Calculated properties

| Compound | Space group | Case | experimental value | Functional | Remark | Theoretical band gap [eV] |
|---|---|---|---|---|---|---|
| Cs2W3O9(TeO3) | P63 | - | - | revPBE | - | 2.95 |
| EuF2 | Fm-3m | - | - | r2SCAN0 | - | 3.37 |
| CsTa3O6(SeO3)2 | P-3m1 | on the r2SCAN structure | - | G0W0@r2SCAN | - | 4.75 |
| ReCl3 | R-3m | - | - | MS2 | it relaxed far from the starting structure | 1.15 |
| wurtzite MgTe | - | - | band gap 3.49 eV (β, wurtzite, direct) | r2SCAN0 | - | 4.39 |
| cubic BSb | - | on the r2SCAN structure | - | an optimally tuned hybrid with spin-orbit coupling | - | 1.14 |
| CsSc(SeO3)2 | Pnma | on the r2SCAN structure | optical gap 5.2 eV (298 K, UV-vis diffuse reflectance) | G0W0@HSE06 | - | 7.55 |
| chalcopyrite LiInTe2 | I-42d | on the r2SCAN+rVV10 structure | band gap 1.46 eV (chalcopyrite) | LC-ωPBE | - | 6.73 |